Computed values

Compound  Space group  Case  Functional  Remark  Atomic volume [A^3/atom]  expt.
orthorhombic TaVGe4  No. 26  +1% [001] uniaxial strain  DFT-r2SCAN  -  16  -
rhombohedral HfCs2Cl3I3  No. 160  -  DFT-PBEsol  -  38  -
MgO  Fm-3m  +2.4% biaxial strain in the (001) plane  PBEsol+D3(BJ)  -  9  unstrained MgO (Fm-3m): volume = 9.34 Å³/atom (diffraction)
tetragonal AlCoRuNb  No. 99  -1.6% isotropic strain within the (001) plane  SevenNet-0 (machine-learned potential)  doubtful: it relaxed to a cell whose proportions differ from the given one's by over 8%  14  -